Calculated properties

Formula  Space group  System  Method  Remark  Result  lab value
dhcp Pd  -  -  EAM (force field)  -  lowest zone-centre optic mode frequency (negative when imaginary) 58.88 cm^-1  -
ZrCl4  P2/c, #13  -  DFT-LDA  -  electron effective mass m* 2.22 m₀  -
MnCl2  C2/m, #12  under biaxial strain of -1% in the (001) plane  HSE06 hybrid DFT  -  magnetization M 0.00 μ_B/atom  -
antiperovskite CdCNi3  Pm-3m  -  GGA-PBEsol  -  ΔHf -0.04 eV/atom  -
NbSeTe  -  sheet  GGA-PBE  -  density of states within about 0.2 eV of the Fermi energy 1.023 states/eV per atom  -
Al6P5As  P-4m2, #115  1 GPa  PET-OMat-S (machine-learned potential)  -  V/N 21.0 A^3/atom  -
CaZn3O4  Amm2, #38  under biaxial strain of +2% in the (010) plane  DFT-LDA  -  electron effective mass m* 0.23 m₀  -
Na5LiS6  Amm2, #38  under biaxial strain of +0.8% in the (010) plane  GGA-PBEsol  -  V/N 21.3 A^3/atom  -
ZrNiAl-type LaPtSn  -  -  rSCAN  doubtful  density of states within about 0.2 eV of the Fermi energy 0.277 states/eV per atom  -
CsGeCl3  Pm-3m, #221  with the lattice vectors of CsGeBr3  AM05  -  electron effective mass m* 0.24 m₀  -
ordered In0.5Al0.5Sb  P-4m2, #115  under biaxial strain of +1% in the (001) plane  GGA-PBEsol  -  strain perpendicular to the (001) plane -1.071 %  -
Bi4Sn  I4/mmm, #139  -  GGA-PBE  -  V/N 31.4 A^3/atom  -
In7P5As2  C2, #5  C2-type order, 52% pairs of dissimilar atoms  HSEsol  -  theoretical Eg 0.96 eV  -
ScGaAl2N4  P3m1, #156  -  WC  -  harmonic mean of the directional hole effective masses 0.651 m₀  -
K2TaNbO6  Fm-3m, #225  -  PBE0  -  theoretical min. direct gap 3.843 eV  -
TiSiC2  R3m, #160  -  GGA-PBE  -  harmonic mean of the directional hole effective masses 1.411 m₀  -
Cd4SSeTe2  P3m1  +1.5% biaxial strain in the (0001) plane  r2SCAN meta-GGA  -  a-axis length 4.514 angstrom; c lattice constant 14.32 angstrom; crystal density 5.360 g/cm^3; mean nearest-neighbour (NN) spacing 2.690 angstrom; min. Se–1NN distance 2.666 angstrom; maximum first-shell bond length around selenium 2.713 angstrom  -
InSbNi2O6  R3, #146  under biaxial strain of -3% in the (0001) plane  PET-OMat-S+D3(BJ) (machine-learned potential)  -  V/N 10.9 A^3/atom  -
CdFe2F8  I422, #97  -  PBE+U  -  ΔHf -2.42 eV/atom  -
BaAuInAs2  P3m1  -  GGA-PBEsol  without LO-TO splitting  top zone-centre optical mode 201 cm^-1  -
Zr6NiTe2  P-62m, #189  under biaxial strain of -2.4% in the (10-10) plane  SevenNet-l3i5 (machine-learned potential)  -  strain energy 9.973 meV atom⁻¹; mean in-plane stress (negative in compression) -3.218 GPa  -
RbCuMnS2  I-4m2, #119  under biaxial strain of -1.5% in the (001) plane  GGA-PBE  doubtful  harmonic mean of the directional hole effective masses 0.661 m₀  -
wurtzite SiGe  P63mc  -2.25% uniaxial strain along [1-100]  PET-MAD-S 1.6 (machine-learned potential)  -  lowest zone-centre optic mode frequency (negative when imaginary) 82.04 cm^-1  -
Cu2ScGaO4  P-3m1, #164  -  AM05  -  elastic constant C33 432.7 GPa; elastic constant C44 23.49 GPa; Poisson's ratio (Hill) 0.349; longitudinal wave speed cL in a polycrystal 6.356 km/s; shear sound speed (polycrystalline) 3.061 km/s; ΘD (elastic) 449.6 K  -
chalcopyrite CuGaSe2  I-42d, #122  uniaxial [110] strain of -1%  MACE-MPA-0 (machine-learned potential)  -  strain energy 0.508 meV atom⁻¹; applied uniaxial stress (σ > 0 for tension) -0.720 GPa  -
BaCd2P2  P-3m1, #164  6 GPa  r2SCAN meta-GGA  doubtful  electron effective mass m* 0.18 m₀  -
WO3  Pm-3m  -0.8% biaxial strain in the (110) plane  WC  -  V/N 13.7 A^3/atom  unstrained WO3 (P21/c): volume 13.24 Å³/atom (diffraction)
CuAu-ordered In0.5Ga0.5Sb  -  -  GGA-PBEsol  -  a-axis length 4.462 angstrom; c lattice constant 6.318 angstrom; crystal density 5.649 g/cm^3; mean nearest-neighbour (NN) spacing 2.704 angstrom  -
TiMn2  P63/mmc, #194  under biaxial strain of +2% in the (0001) plane  GGA-PBEsol  -  V/N 12.4 A^3/atom  unstrained TiMn2 (P63/mmc): volume 13.27 Å³/atom (diffraction)
alumotantite (AlTaO4)  -  under biaxial strain of +1% in the (010) plane  HSE06@PBE  -  theoretical min. direct gap 5.354 eV  -
ordered Ga0.75Al0.25N  Cm, #8  uniaxial [001] strain of -1.5%  SevenNet-0 (machine-learned potential)  -  strain energy 2.019 meV atom⁻¹; applied uniaxial stress (σ > 0 for tension) -3.761 GPa  -
CoCu  P-6m2  -0.8% biaxial strain in the (11-20) plane  GGA-PBEsol  -  magnetization M 0.81 μ_B/atom  -